formula	space group	case	expt.	theory	V/N [A^3/atom]
Be2AlF7	R-3m, rhombohedral	-	-	r2SCAN	14
Rb3SbS4	Cmc21, orthorhombic	-	Rb3SbS4 (Pnma): volume = 32.73 Å³/atom (diffraction)	PBE	35
K3Au3Bi2	Pmmn	-	-	r²SCAN+rVV10	33
SeIBr	R3, rhombohedral	-	-	r²SCAN+D4	38
Na2ZrGeSe4	P2/c, monoclinic	-	-	r²SCAN+rVV10	23
Ba2ZnAlSi2	P-6m2, hexagonal	-	-	r2SCAN	27
Cu2MnAl-type Fe2CrGa	-	-	volume = 12.35 Å³/atom (diffraction)	PBEsol	11
ZrCCl8	P-1, triclinic	spin-restricted	-	r²SCAN+rVV10	26
Lu2BiO4I	Cmcm, orthorhombic	-	-	PBE	17
Cs3InH6	C2/m, monoclinic	-	-	r2SCAN	21
RbCu2VS4	Ama2, orthorhombic	-	volume = 22.71 Å³/atom (293 K, diffraction)	r²SCAN+rVV10	22
TiTaCo	Fddd, orthorhombic	-	-	PBE	15
I3Cl	P-1, triclinic	-	-	r²SCAN+D4	40
BOF	Pmn21, orthorhombic	-	-	r²SCAN+D4	9
LiLuO2	P21/c, monoclinic	-	-	HSE06	10
Mn2O3	R-3, rhombohedral	-	Mn2O3 (Ia-3): volume = 10.45 Å³/atom (diffraction)	HSE06	10
AuIn2	P63/mmc	-	AuIn2 (Fm-3m): volume = 22.91 Å³/atom (diffraction)	r2SCAN	24
K2MgSbI	P63/mmc, hexagonal	-	-	optB86b-vdW	37
TaMn3Al2	I4/mmm, tetragonal	-	-	r2SCAN	15
HfNbTc2	Fm-3m	-	-	r2SCAN	17
KCa2In	Fm-3m	-	-	r2SCAN	33
pyrite-type FeTe2	Pa-3, cubic	-	FeTe2 (Pnnm): volume = 21.44 Å³/atom (diffraction)	PBE	21
RhO(OH)	Pmn21, orthorhombic	-	-	r2SCAN	8
K2FeP2O7	P-421m, tetragonal	-	-	r²SCAN+U	15
Li4Co7O14	C2/m, monoclinic	-	-	r²SCAN+U	9
BaAu5	P6/mmm, hexagonal	-	volume = 21.23 Å³/atom (diffraction)	r2SCAN	22
MnF3	C2/m, monoclinic	-	MnF3 (C2/c): volume = 12.55 Å³/atom (diffraction)	r²SCANh	12
KPb2	I4/mcm, tetragonal	-	KPb2 (P63/mmc): volume = 34.44 Å³/atom (diffraction)	PBE	42
NiMnS2	Pmc21, orthorhombic	-	-	r2SCAN	19
RbBiS2	R-3m	-	-	r²SCAN+rVV10	28
Ti4Rh	I4/m, tetragonal	-	-	PBE	16
ScCo2	P63/mmc	-	ScCo2 (Fd-3m): volume = 13.63 Å³/atom (diffraction)	r2SCAN	14